According to DFT (PBE), In2Si2O7 [No. 12] has a unit-cell parameter a of 6.712 Å, a b-axis lattice constant of 8.729 Å and a cell length c of 4.759 Å. Experiment gives In2Si2O7 (C2/m) a = 6.626, b = 8.604, c = 4.707 Å (single crystal, 300 K, single-crystal X-ray diffraction, on the paper's own axes).
At the DFT (PBE) level, In substituting for Ge (site 2 of 4) in Si2GeN4 [P1] (1 in 4) shows a unit-cell parameter a of 5.828 Å, a b-axis lattice constant of 8.033 Å, a cell length c of 8.066 Å, an average of the 4 shortest interatomic distances from the doping site of 2.052 Å and a relative variation of the volume per atom of 3.109 %.
At the DFT (PBEsol) level, NaCoOTe [No. 160] shows a unit-cell parameter a of 3.270 Å, a cell length c of 20.25 Å, a mass density of 5.990 g/cm^3, an average nearest-neighbor distance of 2.272 Å and a shortest interatomic distance of 2.074 Å.
At the DFT (PBE) level, P_C (next to 3 Si and 1 Sn) in SnSiC2 [No. 186] (1 out of 16) shows a unit-cell parameter a of 3.385 Å, a cell length c of 11.14 Å, an average of the 4 shortest interatomic distances from the doping site of 2.351 Å and a relative variation of the volume per atom of 3.517 %.
At the DFT (PBEsol) level, Cl_S (5-fold site) in LiScTaS4 [No. 10] (with 25% chlorine) shows a unit-cell parameter a of 6.099 Å, a b-axis lattice constant of 3.436 Å, a cell length c of 6.674 Å, an average of the 5 shortest interatomic distances from the doping site of 2.897 Å and a relative variation of the volume per atom of 8.568 %.
At the DFT (PBE) level, Mg substituting for Li in Li2CdMn3O8 [R-3m] (1 in 4) shows a unit-cell parameter a of 5.807 Å, a cell length c of 16.29 Å, an average of the 3 shortest interatomic distances from the doping site of 1.976 Å and a relative variation of the volume per atom of -1.283 %.
At the DFT (PBE) level, Ti substituting for Ta in Ta2NbGe6 [C222] (1 in 8) shows a unit-cell parameter a of 5.002 Å, a b-axis lattice constant of 8.659 Å, a cell length c of 6.811 Å, an average of the 10 shortest interatomic distances from the doping site of 2.795 Å and a relative variation of the volume per atom of -0.185 %.
According to DFT (PBE), GaAl2As3 [No. 119] has a unit-cell parameter a of 4.062 Å and a cell length c of 17.18 Å.
According to PBE+D3(BJ), Td-WTe2 has a unit-cell parameter a of 3.488 Å, a b-axis lattice constant of 6.267 Å, a cell length c of 13.57 Å, a mass density of 9.829 g/cm^3, an average nearest-neighbor distance of 2.747 Å and an average interlayer spacing of 6.786 Å. Experimentally, it has a = 3.477, b = 6.249, c = 14.018 Å (single crystal, 113 K, single-crystal X-ray diffraction, on the paper's own axes) and a density of 9.49 g/cm³ (orthorhombic).
At the DFT (PBE) level, TlPbI3 [Cmcm] shows a unit-cell parameter a of 4.695 Å, a b-axis lattice constant of 15.50 Å, a cell length c of 11.99 Å, a mass density of 6.033 g/cm^3, an average nearest-neighbor distance of 3.309 Å and an average bond length from Tl to its 8 closest atoms of 3.744 Å. When it is measured, a = 4.625, b = 14.885, c = 11.857 Å (diffraction, on the paper's own axes) and the density is 6.6 g/cm³ (measured density).
According to DFT (PBEsol), Ti2CoAuGe2 [Pmn21] has a unit-cell parameter a of 3.790 Å, a b-axis lattice constant of 6.306 Å, a cell length c of 7.405 Å, a mass density of 9.325 g/cm^3, an average nearest-neighbor distance of 2.468 Å and a shortest interatomic distance of 2.394 Å.
According to DFT (PBEsol), Sb substituting for Se in CdHg2SeTe2 [P3m1] (1 in 4) has a unit-cell parameter a of 4.537 Å, a cell length c of 11.08 Å, an average of the 4 shortest interatomic distances from the doping site of 2.724 Å and a relative variation of the volume per atom of 1.015 %.
At the rVV10 level, BN [No. 187] shows a unit-cell parameter a of 2.520 Å, a cell length c of 6.598 Å, a mass density of 2.272 g/cm^3, an average nearest-neighbor distance of 1.455 Å and an average interlayer spacing of 3.299 Å. In experiments on it, a = 2.504, c = 6.674 Å (α-BN, graphite type). In experiments on BN (phase not stated), the density is 2.18 g/cm³ (polycrystal, pyrolytic BN, zero porosity).
According to DFT (PBE), Bi substituting for Te in FeTeS [Pmn21] (12.5% Bi) has a unit-cell parameter a of 3.638 Å, a b-axis lattice constant of 4.913 Å, a cell length c of 5.875 Å, an average of the 4 shortest interatomic distances from the doping site of 2.604 Å and a relative variation of the volume per atom of 0.716 %.
At the DFT (PBEsol) level, IrCuGe2 [No. 58] shows a unit-cell parameter a of 5.058 Å, a b-axis lattice constant of 6.566 Å, a cell length c of 3.757 Å, a mass density of 10.67 g/cm^3, an average nearest-neighbor distance of 2.503 Å and a shortest interatomic distance of 2.498 Å.
At the DFT (PBEsol) level, MgGeAs2 [No. 33] shows a unit-cell parameter a of 7.008 Å, a b-axis lattice constant of 8.393 Å, a cell length c of 6.722 Å, a mass density of 4.146 g/cm^3, an average nearest-neighbor distance of 2.469 Å and a shortest interatomic distance of 2.421 Å.
At the DFT (PBEsol) level, TiPt3 [Cmmm] (under -0.5% of biaxial strain in the (110) plane) shows a unit-cell parameter a of 5.485 Å, a b-axis lattice constant of 5.535 Å and a cell length c of 3.879 Å.
At the DFT (PBEsol) level, Si substituting for N (site 6 of 6) in InAl5N6 [P3m1] (1 in 24) shows a unit-cell parameter a of 3.178 Å, a cell length c of 15.79 Å, an average of the 4 shortest interatomic distances from the doping site of 2.360 Å and a relative variation of the volume per atom of 2.387 %.
At the DFT (PBE) level, beta-Si3N4 [No. 176] shows a unit-cell parameter a of 7.663 Å and a cell length c of 2.926 Å. Experimentally, Si3N4 (P63/m) has a = 7.606 Å (β).
At the DFT (PBEsol) level, CrFeTe2 [P-3m1] shows a unit-cell parameter a of 4.001 Å, a cell length c of 5.329 Å, a mass density of 8.161 g/cm^3, an average nearest-neighbor distance of 2.623 Å and a shortest interatomic distance of 2.609 Å.
At the DFT (PBEsol) level, N_Ge in Ge-I (1 out of 32) shows a unit-cell parameter a of 5.625 Å, an average of the 4 shortest interatomic distances from the doping site of 2.104 Å and a relative variation of the volume per atom of -3.286 %.
At the DFT (PBEsol) level, Si_C in a sheet of C (biaxially strained in plane by +3.2%, doped at 1 in 32) shows a unit-cell parameter a of 2.541 Å, a height difference Δz between the highest and lowest atoms of 0.000 Å, an average of the 3 shortest interatomic distances from the doping site of 1.704 Å and a ΔA_atom/A_atom of 0.000 %.
According to DFT (r2SCAN), Ga4AlSb5 [Imm2] has a unit-cell parameter a of 4.350 Å, a b-axis lattice constant of 21.73 Å, a cell length c of 6.136 Å, a mass density of 5.237 g/cm^3, an average nearest-neighbor distance of 2.658 Å and a shortest interatomic distance of 2.656 Å.
At the DFT (PBEsol) level, Ga_Cd (next to 4 Se) in HgCd3S2Se2 [No. 156] (1 out of 12) shows a unit-cell parameter a of 4.225 Å, a cell length c of 13.77 Å, an average of the 4 shortest interatomic distances from the doping site of 2.479 Å and a relative variation of the volume per atom of -0.316 %.